rev-vdW-DF2 gives monoclinic PbGa<sub>2</sub>Br<sub>8</sub> (space group C2/m, no. 12) a V/N of 35 Å³ per atom.
r2SCAN gives orthorhombic ScRuB<sub>2</sub> (space group Pnma, no. 62) (wavelength: 633, thickness: 10) a minimum plasma energy over polarizations of 1.97 eV, a second-largest principal plasma energy ħω_p as a fraction of the largest of 0.98, a reflectance at 633 nm of 52 %, a −ε<sub>1</sub>/ε<sub>2</sub> at 633 nm of 0.00, a CIE 1976 lightness (L*) of 77 and an a* value of 0.00.
PBEsol predicts that MgHg4 (space group Im-3m) has a density of 10.29 g/cm³ and a total DOS at the Fermi energy of 0.32 per eV per atom.
r²SCAN+rVV10 predicts that orthorhombic CsAsH<sub>2</sub> (space group Amm2, no. 38) has a pressure derivative of the average refractive index (dn/dP) of 64.16 10⁻³ per GPa, a stress-optical constant C<sub>max</sub> of 33.4 per TPa, a maximum M<sub>2</sub> (longitudinal acoustic mode) of 144.59 10⁻¹⁵ s³/kg and a maximum Brillouin figure of merit n⁷p²/(ρv) of 1373 10⁻⁹ m² s/kg.
r²SCAN+rVV10 predicts that trigonal Cs<sub>3</sub>Sn<sub>2</sub>Br<sub>9</sub> (space group P-3m1, no. 164) has a V/N of 36 Å³ per atom.
r2SCAN predicts that tetragonal RbB<sub>5</sub>C (space group P4/nmm, no. 129) has a magnetic moment per atom of 0.0 μ_B/atom.
HSE06 gives Tl3TaS4 (space group I-43m) a theoretical bandgap energy of 3.3 eV. Measurements on it find a band gap of 2.6 eV.
r2SCAN gives NaPtB (space group Pbam) a bandwidth of hyperbolic dispersion of 0.21 eV, a CIELAB chroma C*<sub>ab</sub> of 21, a CIE 1976 lightness (L*) of 48, an a* value of 0.00, a CIELAB yellow-blue coordinate b* of -21 and a minimum plasma energy over polarizations of 2.87 eV.
DD-r²SCANH with spin-orbit coupling predicts that tetragonal Ba<sub>2</sub>CaWO<sub>6</sub> (space group I4/m, no. 87) has a theoretical bandgap energy of 5.3 eV. Experimentally, it has an optical gap of 3.6 eV (at room temperature, from the onset of optical absorption).
an independent-particle absorption spectrum (r²SCAN+rVV10, shifted to HSE06's gap) predicts that tetragonal LiAgBeF<sub>4</sub> (space group I-4, no. 82) has an IPA optical dielectric constant of 2.17, an Abbe's number of 77.0, a spread of the absorption onset energy E<sub>onset</sub> between polarisations of 0.05 eV and a theoretical absorption onset offset E<sub>onset</sub> − E<sub>g</sub> of 0.69 eV.
r2SCAN predicts that pyrochlore Cd<sub>2</sub>Nb<sub>2</sub>O<sub>7</sub> has a theoretical Kane energy at the minimum direct band gap of 0.00 eV.
r²SCAN, from the optical spectrum gives cubic CaGa (space group Pm-3m, no. 221) a plasma frequency of the conduction electrons of 6.65 eV.
evGW0 from r²SCAN gives hexagonal Bi<sub>2</sub>S<sub>3</sub> (space group P6<sub>3</sub>mc, no. 186) an evGW0 direct band gap of 1.44 eV. In experiments on Bi2S3 (Pnma), the smallest direct gap is 1.7 eV (electrodeposited film).
isotropic Eliashberg theory in PBEsol predicts that rhombohedral AgGa (space group R-3m, no. 166) has a superconducting critical temperature T<sub>c</sub> from the isotropic Eliashberg equations of 2.3 K.
r2SCAN gives tetragonal LiScO<sub>2</sub> (space group I4<sub>1</sub>/amd, no. 141) a density of 3.42 g/cm³.
r²SCAN+rVV10 predicts that Tl2ZnS4 (space group P21/m) has an average electron effective mass of 0.13 m0.
PBEsol gives rock-salt HfN (space group Fm-3m) a line resistivity at 8 nm linewidth and 300 K (square cross-section) of 16.9 uOhm cm.
PBEsol gives orthorhombic SrPbGeS<sub>4</sub> (space group Ama2, no. 40) a density of 4.78 g/cm³.
PBEsol gives orthorhombic Rb<sub>4</sub>AgPbBi<sub>2</sub> (space group Pma2, no. 28) a density of 5.48 g/cm³ and a total DOS at the Fermi energy of 0.12 per eV per atom.
r2SCAN gives orthorhombic Sc<sub>3</sub>OsC<sub>4</sub> (space group Immm, no. 71) a V/N of 12 Å³ per atom. When it is measured, the volume is 11.51 Å³/atom (293 K, diffraction).
r2SCAN predicts that orthorhombic Sc<sub>2</sub>B<sub>3</sub>H (space group Cmcm, no. 63) has a magnetic moment per atom of 0.0 μ_B/atom.
r2SCAN predicts that trigonal SbTe<sub>2</sub> (space group P-3m1, no. 164) has a Drude plasma frequency calculated with r2SCAN of 3.56 eV, a r2SCAN resistivity of a square wire of width 8 nm at 300 K of 77.7 uOhm cm, a Ziman resistivity ρ<sub>e</sub>-ph at T = 77 K (r²SCAN) of 14.88 uOhm cm, a r2SCAN relative temperature coefficient of the electron-phonon resistivity, d(ln ρ)/dT, at 300 K of 0.34 % per K, a τ<sub>Drude</sub> (300 K, r2SCAN) of 5.9 fs and a ratio of the largest to the smallest principal resistivity of 2.01.
Boltzmann equation in PET-MAD, on a structure that the potential relaxed and DFT didn't gives rhombohedral TlLaSe<sub>2</sub> (space group R-3m, no. 166) (temperature: 300) a mean LTC at 300 K (phonon Boltzmann equation, machine-learned force field) of 0.94 W/(m·K), a largest eigenvalue of the κ<sub>l</sub> tensor at 300 K (MLIP + BTE) of 1.08 W/(m·K), a phonon thermal conductivity κ<sub>ph</sub> in the direction where it is lowest, from the Boltzmann equation with an ML potential at 300 K of 0.67 W/(m·K), a lattice thermal conductivity anisotropy ratio κ<sub>max</sub>/κ<sub>min</sub> at 300 K (BTE, machine-learned potential) of 1.62, a κ<sub>L</sub>,avg (300 K, isotopically pure, BTE, MLIP) of 0.95 W/(m·K) and an average fractional linewidth Γ/ω at T = 300 K from the phonon BTE with an ML potential of 3.7 %.
the Bethe-Salpeter equation (on r²SCAN's bands) predicts that monoclinic K<sub>2</sub>Ge<sub>2</sub>O<sub>5</sub> (space group Cc, no. 9) (gap: G0W0) has a BSE binding energy of the lowest singlet exciton of 0.999 eV, an energy of the first bright exciton relative to the lowest singlet exciton of 0.000 meV, an E(first non-dark singlet) − E(S<sub>1</sub>) of 0.000 meV, a total oscillator strength f<sub>tot</sub> of the first bright exciton of 0.19 per nm³, an oscillator strength f of the lowest-energy bright exciton, maximized over light polarization of 0.6 per nm³ and a ΔE<sub>ST</sub> of 189.2 meV.